Crystal & Space group & Theory & Longitudinal speed of sound [km/s] & Transverse speed of sound [km/s] & Debye temperature [K] & expt. \\
\hline
Mn2BaP2 & I4/mmm, No. 139 & optB88-vdW & 4.60 & 2.75 & 334 & Debye temperature 348 K (ThCr2Si2-type tetragonal, single crystal, calorimetric, low-temperature heat capacity) \\
chalcopyrite CdGeAs2 & I-42d & PBE+D3 & 4.16 & 2.23 & 251 & longitudinal speed of sound 3.78 km/s, Debye temperature 241 K (chalcopyrite, calorimetric, 0 K value, low-temperature specific heat) \\
Hg2Pt & P4/mmm, No. 123 & DFT (PBEsol) & 3.16 & 1.45 & 170 & Debye temperature 167 K (tetragonal, from recoil-free fraction, two-phase HgPt + Hg2Pt sample, 199Hg Mössbauer spectroscopy) \\
orthorhombic SnS & Pnma, No. 62 & vdW-DF3-opt2 & 3.53 & 2.07 & 231 & longitudinal speed of sound 3715 m/s (ultrasonic pulse echo), transverse speed of sound 1701 m/s (ultrasonic pulse echo), Debye temperature 270 K (orthorhombic, 80 K) \\